Calculated properties

At the PBEsol level, Ge7Sn [P-43m] shows a formation energy from the elements of 0.03 eV/atom.
According to HSE06, Sr3LaRuZnO8 [No. 38] ((100) plane strained biaxially by +0.8%) has a theoretical energy gap of 2.44 eV.
According to PET-OMat-S (machine-learned potential), Ti3Mo3CN2 [No. 157] has a Voigt–Reuss–Hill shear modulus of 97.19 GPa, a Young's modulus (Voigt–Reuss–Hill average) of 253.6 GPa, an elastic tensor component C11 of 401.8 GPa, an elastic tensor component C12 of 108.9 GPa, an elastic tensor component C13 of 137.3 GPa and an elastic tensor component C33 of 375.7 GPa.
At the PBEsol level, scheelite-type potassium tetraoxotechnetate(VII) ((001) plane strained biaxially by -0.8%) (remark: doubtful) shows a harmonic average of the effective mass of holes over crystal directions of 4.764 m_e.
At the MACE-MPA-0 (machine-learned potential) level, B4NPAs2 [P-4m2] (remark: doubtful: it relaxed to a cell whose proportions differ from the given one's by over 8%) shows an average volume per atom of 11.3 Å^3/atom.
According to SevenNet-0 (machine-learned potential), Ni8In2Sb [No. 12] has an average volume per atom of 13.6 Å^3/atom.
At the PBEsol level, HfFe4Pd [F-43m] (remark: without LO-TO splitting) shows a maximum zone-center phonon frequency (no LO-TO splitting) of 370 cm^-1.
According to r²SCAN, Fe8Co3Pt2Ni3 [No. 38] ((100) plane strained biaxially by -0.8%) has a DOS near E_F (about ±0.4 eV) of 0.725 states/eV per atom, a spin polarisation near the Fermi level of -62.87 % and a highest spin magnetic moment among all atomic sites of 3.011 μB.
According to rev-vdW-DF2, MnS2 (manganese disulphide) [No. 186] ((0001) plane strained biaxially by -2.4%) has a theoretical energy gap of 0.00 eV. In the lab, unstrained MnS2 (Pa-3) shows a band gap of 2.0 eV (approximate value quoted from Zhou et al.).
According to rev-vdW-DF2, Hf4SnS3Se7 [No. 156] (+1.6% strain along [1-100], no Poisson relaxation) has an E_strained − E_unstrained of 2.195 meV atom⁻¹ and an axial stress under uniaxial loading (tensile positive) of 1.884 GPa.
At the PET-OMat-S (machine-learned potential) level, Ti4MnSe8 [No. 166] (remark: without LO-TO splitting) shows a maximum zone-center phonon frequency (no LO-TO splitting) of 301 cm^-1.
At the r²SCAN level, K2Sn2O5 [No. 12] shows an average volume per atom of 17.9 Å^3/atom.